First-principles data

Crystal & Symmetry & Case & Theory & Remark & Calculated band-gap energy [eV] & measured \\
\hline
monoclinic PdRuSi₂ & P2₁/m & +2% biaxial strain in the (001) plane, other dimensions held & PW91 & - & 0.00 & - \\
B2 PdAl & Pm3̄m & +1% biaxial strain in the (110) plane, other dimensions held & PBE & - & 0.00 & - \\
tetragonal CaPbZr₂O₆ & P4/mmm & - & HSE06 & - & 4.03 & - \\
cubic Li₂AgAu & Fm3̄m & - & PBE & - & 0.00 & - \\
TaWTe₄ & - & free-standing 2D crystal, +2% biaxial strain in its plane & revPBE & - & 0.00 & - \\
In3PAs2 & I-4m2 & - & r²SCAN0 & - & 1.19 & In3PAs2 (alloy, F-43m): band gap 0.7 eV (0 K, transmission edge and photoluminescence) \\
ZnO & - & -2% uniaxial strain along [0001] & PBE0@PBE & - & 3.22 & unstrained ZnO (P63mc): band gap 3.3 eV (298 K) \\
monoclinic ordered TiGe₀.₅Si₁.₅ & C2 & +1.5% shear strain between [100] and [010] & PBE & - & 0.00 & - \\
monoclinic HfGeSi₂O₈ & Pm & +3% biaxial strain in the (010) plane, other dimensions held & PBE0@PBE & - & 4.38 & - \\
CdZn2Te3 & C2221 & +2.25% biaxial strain in the (100) plane & HSE06@PBE & - & 1.57 & - \\
rhombohedral ordered In₀.₅GaAl₀.₅O₃ & R3 & +1.2% biaxial strain in the (0001) plane & LDA & - & 2.43 & - \\
monoclinic ordered AlP₀.₂₅As₀.₅Sb₀.₂₅ & Pm & +0.8% uniaxial strain along [001] & HSE06 & - & 1.38 & - \\
trigonal ordered MoReS₃.₅Se₀.₅ & P3m1 & +4.5% biaxial strain in the (0001) plane & LDA & - & 0.00 & - \\
3R graphite (C) & - & +1.5% biaxial strain in the (0001) plane, other dimensions held & LDA (VWN) & doubtful: so small a gap may close between the k-points & 0.02 & unstrained C (diamond, Fd-3m): band gap 5.4 eV (300 K) \\
W2S3Se & - & sheet & LDA & - & 1.72 & - \\
β-quartz GeO2 & P6222 & - & rVV10 & - & 2.78 & GeO2 (rutile, P42/mnm): band gap 4.68 eV (10 K, optical absorption) \\
hexagonal ScB₂N₃ & P6₃/mcm & on the lattice of AlB2N3 & HSE06 & - & 1.65 & - \\
YTiO3 & Pm-3m & - & LDA (VWN) & - & 0.00 & YTiO3 (Pnma): band gap 1.0 eV (Mott gap, approximate) \\
trigonal Ga₅AlSb₆ & P3m1 & - & PBEsol & doubtful: the gap is so narrow that the bands may be crossed or inverted & 0.07 & - \\
hexagonal B₂NAs & P6̄m2 & - & rev-vdW-DF2 & - & 0.39 & - \\
tetragonal La₂MnCoSi₂ & P4̄m2 & +3.6% uniaxial strain along [110] & PBEsol & - & 0.00 & - \\
rhombohedral Sb₂FeGaO₆ & R3 & - & WC & - & 0.68 & - \\
WSe₂ & - & free-standing 2D crystal, on the lattice of WS2 & PBE & - & 1.44 & - \\
tetragonal ordered Hf₀.₅Zr₀.₅SiO₄ & I4̄m2 & -4.5% biaxial strain in the (001) plane, other dimensions held & HSE06@PBE & - & 7.41 & - \\